r²SCAN run on rocksaline MgWN2 finished: average volume per atom = 9.7 Å³/atom
r²SCAN run on double perovskite Ba2EuSbO6 finished: average volume per atom = 15.4 Å³/atom; vs measured: volume 15.29 Å³/atom (diffraction)